{"formula": "wolframite InTaO₄", "xc": "PBE0", "shear modulus (isotropic average) [GPa]": 77.8, "effective isotropic Young modulus Y [GPa]": 206, "isotropic Poisson's ratio": 0.323, "elastic stiffness c11 [GPa]": 279, "elastic stiffness c12 [GPa]": 158, "elastic stiffness c13 [GPa]": 160}
{"formula": "galaxite (MnAl₂O₄)", "experimental value": "shear modulus 88.7 GPa (single crystal, Brillouin scattering), C11 271.3 GPa (single crystal, Brillouin scattering), C12 164.8 GPa (single crystal, Brillouin scattering)", "xc": "BEEF-vdW", "shear modulus (isotropic average) [GPa]": 76.2, "effective isotropic Young modulus Y [GPa]": 200, "isotropic Poisson's ratio": 0.311, "elastic stiffness c11 [GPa]": 247, "elastic stiffness c12 [GPa]": 141, "elastic stiffness c13 [GPa]": 141}
{"formula": "KCN", "sg": "Pmmn, No. 59", "xc": "DFT-LDA", "shear modulus (isotropic average) [GPa]": 6.91, "effective isotropic Young modulus Y [GPa]": 18.8, "isotropic Poisson's ratio": 0.359}
{"formula": "beta-Ga₂O₃", "sg": "C2/m, No. 12", "experimental value": "shear modulus 88 GPa (β, 298 K, Voigt average of measured single-crystal stiffnesses), Young's modulus 209.3 GPa (single crystal, resonant ultrasound spectroscopy), Poisson's ratio 0.295 (β, Voigt average from measured single-crystal stiffnesses)", "xc": "SCAN", "shear modulus (isotropic average) [GPa]": 81.8, "effective isotropic Young modulus Y [GPa]": 214, "isotropic Poisson's ratio": 0.308, "elastic stiffness c11 [GPa]": 255, "elastic stiffness c12 [GPa]": 128, "elastic stiffness c13 [GPa]": 141}
{"formula": "rock-salt LaS", "xc": "optB88-vdW", "shear modulus (isotropic average) [GPa]": 40.4, "effective isotropic Young modulus Y [GPa]": 104, "isotropic Poisson's ratio": 0.292, "elastic stiffness c11 [GPa]": 203, "elastic stiffness c12 [GPa]": 23.9, "elastic stiffness c13 [GPa]": 23.9}
{"formula": "filled skutterudite CeFe₄P₁₂", "xc": "revPBE", "shear modulus (isotropic average) [GPa]": 129, "effective isotropic Young modulus Y [GPa]": 303, "isotropic Poisson's ratio": 0.172, "elastic stiffness c11 [GPa]": 337, "elastic stiffness c12 [GPa]": 62.0, "elastic stiffness c13 [GPa]": 62.0}
{"formula": "Ti₃AlC₂ MAX phase", "experimental value": "shear modulus 124 GPa (295 K, pulse-echo ultrasound), Young's modulus 297 GPa, Poisson's ratio 0.2 (295 K, pulse-echo ultrasound)", "xc": "r²SCAN+rVV10", "shear modulus (isotropic average) [GPa]": 140, "effective isotropic Young modulus Y [GPa]": 331, "isotropic Poisson's ratio": 0.178, "elastic stiffness c11 [GPa]": 385, "elastic stiffness c12 [GPa]": 81.2, "elastic stiffness c13 [GPa]": 72.9}
{"formula": "L12 ScAl₃", "sg": "Pm3̄m, No. 221", "experimental value": "shear modulus 68 GPa, Young's modulus 166 GPa (L1_2, 298 K), Poisson's ratio 0.22 (L1_2, 298 K)", "xc": "PBE+D3", "shear modulus (isotropic average) [GPa]": 79.8, "effective isotropic Young modulus Y [GPa]": 187, "isotropic Poisson's ratio": 0.171, "elastic stiffness c11 [GPa]": 197, "elastic stiffness c12 [GPa]": 43.3, "elastic stiffness c13 [GPa]": 43.3}